{"formula": "Pt2P3N", "sg": "P21", "xc": "DFT-r2SCAN", "alloy formation enthalpy from the Pa-3 parent compounds PtN2 and PtP2 [meV per atom]": 64.86}
{"formula": "Fe2Ga3", "sg": "P-3m1, #164", "xc": "optB88-vdW", "remark": "doubtful: it includes the strain energy of another functional's geometry", "formation energy from the elements [eV per atom]": -0.12}
{"formula": "La2Pt2SbP", "sg": "P3m1", "xc": "revTPSS", "average DOS within approximately ±0.2 eV of the Fermi level [states/eV per atom]": 0.439}
{"formula": "Cs2K2ZnAs2", "sg": "R-3m", "case": "on the lattice of Cs2K2ZnSb2", "xc": "DD-r2SCANH", "theoretical minimum direct band gap [eV]": 1.719}
{"formula": "RbSnAs", "sg": "R3m", "xc": "MVS", "theoretical minimum direct band gap [eV]": 1.433}
{"formula": "FeCoNi2", "sg": "P4/mmm, #123", "xc": "r2SCAN+SOC", "average DOS within approximately ±0.2 eV of the Fermi level [states/eV per atom]": 0.557, "maximum spin magnetic moment on a single atom [μB]": 3.005, "maximum magnitude of the site-projected orbital moment [μB]": 0.068}
{"formula": "Sr4CdHgAs4", "sg": "Cm, #8", "xc": "AM05", "remark": "doubtful: the gap is so narrow that the bands may be inverted", "mh* (harmonic average over directions) [m0]": 0.146}
{"formula": "Cd3AsBr2Cl", "sg": "Pm", "xc": "DFT-r2SCAN", "polycrystalline shear wave velocity [km s⁻¹]": 1.167, "Debye temperature ΘD from the average sound velocity [K]": 119.8}
{"formula": "Al3Ga2As5", "sg": "Imm2, #44", "xc": "PBE0", "theoretical minimum direct band gap [eV]": 2.747}
{"formula": "Sc2PbSnO6", "sg": "R3, #146", "case": "+1% biaxial strain in the (0001) plane", "xc": "DD-r2SCANH", "theoretical minimum direct band gap [eV]": 4.186}
{"formula": "V2O5", "sg": "C2/m, #12", "case": "on the lattice of Nb2O5", "xc": "DFT (LDA)", "theoretical bandgap [eV]": 0.85, "experiment": "unstrained V2O5 (Pmmn): band gap 2.34 eV"}
{"formula": "Hf2Si", "sg": "I4/mcm, #140", "xc": "DFT (LDA)", "average DOS within approximately ±0.2 eV of the Fermi level [states/eV per atom]": 0.417}
{"formula": "Li2GeSe3", "sg": "Imm2, #44", "xc": "DFT-r2SCAN", "volume [Å³/atom]": 23.6}
{"formula": "Ir4Cu3", "sg": "R3, #146", "case": "at 20 GPa", "xc": "DFT-HSE06", "volume [Å³/atom]": 12.4}
{"formula": "NbW3", "sg": "P4/mmm, #123", "xc": "SOGGA", "C13 [GPa]": 190.6, "C33 [GPa]": 486.2, "C44 [GPa]": 123.1, "isotropic Poisson ratio (VRH)": 0.302, "longitudinal sound velocity vl (polycrystalline) [km s⁻¹]": 5.292, "polycrystalline shear wave velocity [km s⁻¹]": 2.817}
{"formula": "3R-MoSe2", "case": "-0.8% uniaxial strain along [0001]", "xc": "r2SCAN+D3(BJ)", "theoretical bandgap [eV]": 0.94, "experiment": "MoSe2 (3-layer polytype, R3m): optical gap 1.51 eV (nanostructure, 2 layers, photoluminescence)"}